Simulation summary

1. Sr6Pb2SO (#225): r2SCAN0 V/N 31 Å³ per atom
2. RbTlBa2Cl6 (R3): DFT-PBEsol V/N 37 Å³ per atom
3. intermetallic Sc3In2Sn (#123): DFT-PBEsol V/N 22 Å³ per atom
4. lithium nitride Li3N (#221), +1% [001] uniaxial strain: DFT-r2SCAN V/N 15 Å³ per atom; vs expt.: unstrained Li3N (P6/mmm): volume = 11.36 Å³/atom (diffraction)
5. MgTiCuZn (F-43m): DFT-r2SCAN V/N 15 Å³ per atom
6. VCoSb (F-43m), at 2.5 GPa: DFT (LDA) V/N 15 Å³ per atom
7. intermetallic AgAl3 (#13): PET-OMat-S (machine-learned potential) V/N 17 Å³ per atom
8. tungsten boride WB4 (#194): DFT (LDA) V/N 8 Å³ per atom
9. Sn3Pt2S8Se2 (#156), -1% [11-20] uniaxial strain: HSE06+D3(BJ) V/N 20 Å³ per atom
10. Nb3W5 (Pmm2): N12 V/N 17 Å³ per atom
11. 4H-Ge, P63/mmc symmetry prior to optimization: PET-OMAD-S (machine-learned potential) V/N 23 Å³ per atom; vs expt.: Ge (Fd-3m): volume = 22.64 Å³/atom (298 K, diffraction)
12. lanthanum yttrium oxide LaYO4 (#1), biaxially strained by +1.5% in the (010) plane: DFT-r2SCAN V/N 14 Å³ per atom
13. PTeSe (#12): PET-OMAD-S (machine-learned potential) V/N 23 Å³ per atom
14. Sn2GeC5 (#156): PET-OMat-S (machine-learned potential) V/N 13 Å³ per atom
15. wurtzite LaN (P63mc): DFT-r2SCAN V/N 22 Å³ per atom; vs expt.: LaN (Fm-3m): volume = 18.30 Å³/atom (diffraction)
16. potassium lithium titanium selenide K2Li2TiSe4 (#12): HSE12 V/N 23 Å³ per atom
17. intermetallic MoRhAl (#107): DFT-r2SCAN V/N 14 Å³ per atom
18. PrSeF (#129): DFT-HSE06 V/N 20 Å³ per atom
19. Sc2S2Te (#71), biaxially strained by +3% in the (100) plane: DFT (LDA) V/N 24 Å³ per atom
20. intermetallic NbRh3Al2 (#123): DFT-r2SCAN V/N 14 Å³ per atom
21. WRu (P-1): PET-OMat-S (machine-learned potential) V/N 15 Å³ per atom
22. HfPbSe3Te (#156), biaxially strained by +0.8% in the (0001) plane: r2SCAN+rVV10 V/N 28 Å³ per atom
23. CaLaZn2As2 (P-3m1): DFT-PBEsol V/N 22 Å³ per atom
24. BaSeSO6 (#146), biaxially strained by -0.8% in the (0001) plane: rVV10 V/N 22 Å³ per atom